Simulation summary

| compound | space group | case | functional | remark | formation energy [eV] | experiment |
|---|---|---|---|---|---|---|
| hafnium(IV) carbide | #225 | neutral vacant C site, removed C referred to the pure element | RPBE on rescaled r²SCAN geometries | not checked against measurements | 1.13 | - |
| Ti2CN | #141 | neutral vacant N site, removed N referred to the pure element | r²SCAN+rVV10 on rescaled r²SCAN geometries | not checked against measurements | 3.19 | - |
| titanium monoaluminide | #123 | neutral vacant Ti site, removed Ti referred to the pure element | r²SCAN+rVV10 on rescaled r²SCAN geometries | not checked against measurements; run without spin, though r2SCAN would give the crystal moments | 2.14 | - |
| rhodium aluminide | #221 | neutral vacant Al site, removed Al referred to the pure element | PBEsol on rescaled r²SCAN geometries | not checked against measurements | 2.15 | - |
| wolfram | #223 | neutral single vacancy, the lowest of the inequivalent W sites | r²SCAN+rVV10 on rescaled r²SCAN geometries | not checked against measurements | 3.92 | W (Im-3m): vacancy formation energy 4 eV (positron annihilation) |
| TiSi2 | Cmcm | neutral Ti vacancy, removed Ti referred to the pure element | RPBE on rescaled r²SCAN geometries | not checked against measurements | 2.60 | - |
| RuSi | Pm-3m | neutral Ru vacancy, removed Ru referred to the pure element | RPBE on rescaled r²SCAN geometries | not checked against measurements | 1.89 | - |
| TaSi2 | P6222 | neutral Ta vacancy, removed Ta referred to the pure element | PBEsol on rescaled r²SCAN geometries | not checked against measurements | 3.29 | - |
| Pd | Fm-3m | neutral Pd vacancy | DFT (r2SCAN) | not checked against measurements; run without spin, though r2SCAN would give the crystal moments | 1.20 | Pd (Fm-3m): vacancy formation energy 1.85 eV (by positron annihilation) |
| Ta2AlC | #194 | neutral vacant Ta site, removed Ta referred to the pure element | RPBE on rescaled r²SCAN geometries | not checked against measurements | 3.09 | - |
| dipalladium silicide | #189 | neutral vacant Pd site, the lowest of the inequivalent Pd sites, removed Pd referred to the pure element | DFT (r2SCAN) | not checked against measurements | 1.56 | - |
| aluminium | #225 | neutral single vacancy | PBEsol on rescaled r²SCAN geometries | not checked against measurements | 0.73 | Al (Fm-3m): vacancy formation energy 0.66 eV (by positron annihilation) |
| OsAl | Pm-3m | neutral Al vacancy, reconstructed, with one Os atom moved from its own site to a site of Al, removed Al referred to the pure element | RPBE on rescaled r²SCAN geometries | not checked against measurements | 2.86 | - |
| columbium carbide | #225 | neutral vacant C site, removed C referred to the pure element | DFT (r2SCAN) | not checked against measurements; the defect's cell may have distorted, which slightly raises its energy | 0.19 | - |
| titanium diboride | #191 | neutral vacant B site, removed B referred to the pure element | RPBE on rescaled r²SCAN geometries | not checked against measurements | 3.10 | - |
| zirconium disilicide | #63 | neutral vacant Zr site, removed Zr referred to the pure element | PBEsol on rescaled r²SCAN geometries | not checked against measurements | 3.68 | - |
| cobalt monoaluminide | #221 | neutral vacant Al site, removed Al referred to the pure element | RPBE on rescaled r²SCAN geometries | not checked against measurements; run without spin, though r2SCAN would give the crystal moments | 2.81 | - |
| molybdenum mononitride | #62 | neutral vacant Mo site, removed Mo referred to the pure element | r²SCAN+rVV10 on rescaled r²SCAN geometries | not checked against measurements; the defect's cell may have distorted, which slightly raises its energy | 1.16 | - |
| divanadium nitride | #162 | neutral vacant N site, the lowest of the inequivalent N sites, removed N referred to the pure element | DFT (r2SCAN) | not checked against measurements | 3.64 | - |